Task: estimate the DFT (LDA) result for interstitial H in Pt3Ge2 (space group Pnma).
Answer: binding energy for single-H insertion -0.42 eV, effective volume of one added hydrogen atom 3.2 Å^3 and H-induced change in net cell magnetic moment (one atom added) 0.00 μB

Q: What does hybrid DFT (HSE06) give for hexagonal AgRbGeF₆ (space group P6₃mc, no. 186)?
A: The calculated Eg^dir is 5.10 eV, the calculated E_gap with SO coupling is 5.01 eV, the volumetric mass density is 3.47 g/cm³ and the energy above the lowest-energy combination of other phases is 42 meV/atom.

Task: estimate the DFT (r2SCAN) result for tetragonal ZnBeSi₂As₄ (space group I-42m, no. 121).
Answer: net magnetization 0.00 Bohr magnetons per atom

Task: estimate the a learned potential, on a structure that the potential relaxed and DFT didn't result for monoclinic ZrCdCa₁₅Si₇O₃₂ (space group Pm, no. 6).
Answer: MLIP-relaxed volume (no DFT relaxation) 13.67 Å³ per atom, energy of formation ΔEf from a machine-learned interatomic potential at the geometry optimized with that potential rather than DFT -3.348 eV/atom and ΔE_MLIP vs. competing phases (MLIP-relaxed, not DFT-relaxed) 47 meV/atom

Task: estimate the DFT (r2SCAN) result for triclinic NiCo₃Mo₂Nb₂Si₄ (space group P1, no. 1).
Answer: average formation energy E_f for a vacancy set 2.09 eV

Task: estimate the DFT (r2SCAN) result for Ru2AlSi2 (space group P-3m1).
Answer: volume per atom 14.3 Å³ per atom

Task: estimate the hybrid DFT (HSE06) result for monoclinic LuYO₄ (space group Cm, no. 8).
Answer: calculated energy band gap 5.85 eV

Q: What does DFT (r2SCAN) give for tetragonal tellurium trioxide (TeO₃) (space group P4₂/nmc, no. 137)?
A: The net magnetization is 0.00 Bohr magnetons per atom.

Task: estimate the DFT (r2SCAN) result for Ba3Sn2RuO9 (space group P4/mmm) (remark: the magnetic order is undecided).
Answer: net magnetization 0.14 Bohr magnetons per atom

Task: estimate the DFT (r2SCAN) result for monoclinic Ga₄Mg₅Li₂Te₁₂ (space group Pc, no. 7).
Answer: shear modulus of elasticity 14 GPa and E 36 GPa

Task: estimate the DFT (r2SCAN) result for Hf4Sn2C3 (space group P-3m1).
Answer: net magnetization 0.00 Bohr magnetons per atom

Q: What does DFT (r2SCAN) give for monoclinic Sc₈RaAs₄Se₆ (space group P2/m, no. 10)?
A: The net magnetization is 0.00 Bohr magnetons per atom.

Q: What does DFT (r2SCAN) give for orthorhombic Ni₃Fe (space group Pmmn, no. 59)?
A: The net magnetization is 1.28 Bohr magnetons per atom.
As measured, Ni3Fe (Cu3Au type, Pm-3m) has a saturation moment per atom of 1.2 μB (0 K, ordered state).

Task: estimate the the study of doping limits (r²SCAN, against HSE06's band edges) result for Cu2AlBS4 (space group I-4).
Answer: p-type Fermi-level pinning energy above the valence-band maximum -0.24 eV and n-type Fermi-level pinning position below the conduction band edge 1.54 eV

Task: estimate the DFT (r2SCAN) result for the (101) surface plane of orthorhombic IrLa₂ (space group Pnma, no. 62).
Answer: work function 2.69 eV

Task: estimate the r²SCAN+U result for Ba8Pd8O23 (space group P-1).
Answer: volume per atom 15.4 Å³ per atom

Q: What does hybrid DFT (HSE06) give for monoclinic tin(II) phosphite (SnHPO₃) (space group C2/m, no. 12)?
A: The calculated Eg^dir is 4.50 eV and the calculated E_gap with SO coupling is 4.30 eV.

Q: What does DFT (r2SCAN) give for tetragonal NiFe₂Mn (space group P4/mmm, no. 123)?
A: The ΔHf is 0.01 eV/atom.

Task: estimate the RPBE result for Ca6PtGa2 (space group P-62m) (compare: mixture).
Answer: volume V from the Hammer–Hansen–Nørskov functional (RPBE) 30.40 Å³ per atom, ΔEf (RPBE) -0.444 eV/atom and RPBE max. site moment 0.00 μB

Q: What does r²SCANh give for triclinic TcMo₇Zn₂₃CuN₃₂ (space group P1, no. 1)?
A: The calculated E_gap with SO coupling is 1.66 eV and the energy above the lowest-energy combination of other phases is 18 meV/atom.

Q: What does r²SCANh give for ordered inverse spinel MnMg₂O₄?
A: The ΔHf is -2.60 eV/atom.

Q: What does hybrid DFT (HSE06) give for cubic zinc thioaluminate (ZnAl₂S₄) (space group Fd-3m, no. 227)?
A: The calculated energy band gap is 3.47 eV.
As measured, it has a band gap of 3.42 eV (spinel).

Task: estimate the DFT (r2SCAN) result for cubic Pb₃TlTe₄ (space group Pm-3m, no. 221).
Answer: volumetric mass density 8.06 g/cm³, energy above the lowest-energy combination of other phases 29 meV/atom, cohesive energy Ec 2.87 eV/atom and electronic DOS g(EF) 0.37 per eV per atom

Task: estimate the hybrid DFT (HSE06) result for hexagonal In₂MgN₂ (space group P6₃/mmc, no. 194).
Answer: calculated Eg^dir 1.15 eV

Task: estimate the DFT (r2SCAN) result for tetragonal Ga₃NiCu₄Te₈ (space group P-4, no. 81).
Answer: K0 56 GPa

Q: What does r²SCAN+rVV10 give for monoclinic Sc₅Te₄Se₄ (space group P2/m, no. 10)?
A: The shear modulus of elasticity is 12 GPa and the E is 31 GPa.

Task: estimate the hybrid DFT (HSE06) result for monoclinic Ra₂Ba₂O₇ (space group P2/m, no. 10).
Answer: calculated energy band gap 3.70 eV

Q: What does r²SCAN+D4 give for LaI2 (space group P-3m1)?
A: The ΔHf is -1.60 eV/atom.

Task: estimate the r²SCAN+rVV10 result for monoclinic sodium hydroxide (NaOH) (space group P2₁/c, no. 14).
Answer: volume per atom 9.6 Å³ per atom
Experiment gives NaOH (P21/m) a volume of 10.98 Å³/atom (diffraction).

Task: estimate the DFT (r2SCAN) result for the (001) surface plane of alpha-Ga₅Fe₆.
Answer: γ_surf 1.62 J/m2

Q: What does r²SCAN+rVV10 give for the (01-18) surface plane of rhombohedral TaSc₁₅Bi₁₂Ca₁₆S₂₀ (space group R3m, no. 160)?
A: The γ_surf is 0.63 J/m2.

Task: estimate the DFT (r2SCAN) result for the (010) surface of Sc2Fe2RuAl (space group Cmcm).
Answer: work function 3.65 eV